First-principles data

- AlGaN2 (P-3m1): r²SCAN calculated minimum direct band gap 2.763 eV
- C6H2Cl2O4 (P21/c), at 3 GPa: DSH calculated minimum direct band gap 2.782 eV
- SiO2 (Cc), +3% shear strain between [010] and [001]: WC calculated minimum direct band gap 6.147 eV [lab value: unstrained SiO2 (P42/mnm): optical gap 8.75 eV (single crystal, 290 K, optical absorption threshold)]
- monoclinic Cu2SiS3, pressure: 10 GPa: HSE06 calculated minimum direct band gap 2.717 eV, reciprocal of the direction-averaged inverse hole effective mass 0.685 m₀ [lab value: Cu2SiS3 (Cc) at ambient pressure: band gap 2.56 eV (powder)]
- O2 Sr1 (Pnma): HSE06 calculated minimum direct band gap 4.860 eV
- Hf2 Se10 Sn3 (P-3m1): HSE06+D3(BJ) calculated minimum direct band gap 1.655 eV
- PbSnSeTe (P3m1): TASK calculated minimum direct band gap 0.528 eV
- Bi2 O2 Se1 (I4/mmm), [001], [100] shear strain component = +0.75%: HSE06 calculated minimum direct band gap 2.184 eV, strain-induced change in total energy 0.041 meV atom⁻¹, shearing stress 0.083 GPa
- Bi1 Sb1 Te3, 2D slab, uniaxial Δa/a0 = +4%, with a the shortest lattice vector: PBEsol+D3(BJ) calculated minimum direct band gap 0.797 eV
- Ba1 Se1 Sr3 Te3 (Amm2), +2% (010) biaxial strain: PBEsol calculated minimum direct band gap 1.609 eV
- Hg1 Pb3 Se4 (P1): MS-PBEl calculated minimum direct band gap 0.706 eV
- ZnGaF5 (Immm), +3% uniaxial strain along [100]: PBEsol calculated minimum direct band gap 3.909 eV